At the r2SCAN+U level, CrOF2 (I41/amd) shows a volume of 15.4 Å³/atom.
According to PBE+U, ZnVO3 (Cmcm) (remark: the magnetic order is undecided) has a largest atomic moment of 0.73 μB, a magnetisation of 0.16 T and a lead of parallel spins over the best other order of 0.0 meV per magnetic atom.
According to hybrid DFT (HSE06), La3MnPO3Te (P4/nmm) has a volume of 20.6 Å³/atom.
At the r2SCAN+rVV10 level, AgTaCl7 (C2/m) shows a calculated band gap of 0.65 eV.
According to a Pourbaix diagram (r2SCAN+rVV10, with tabulated energies of ions and oxides), YCuOSe (P4mm) has a largest share of its atoms other than O and H that dissolve or leave as gas at pH 7 from −0.7 to 0.7 V of 67 %, a volume of the solids with oxygen that it turns into where it is least stable at pH 7 from −0.7 to 0.7 V, over its own of 0.3 and a largest driving force to decompose in water at pH 7 from −0.7 to 0.7 V of 0.39 eV per atom.
At the DFT (r2SCAN) level, Rb6Fe2O5 (Cm) shows a magnetic moment of 0.00 μB/atom.
At the DFT (PBE) level, Li2IBr (R3) shows a bulk modulus of 7 GPa.
At the DFT (r2SCAN) level, ScRu4Si3 (P4/mmm) shows a formation energy of -0.77 eV/atom.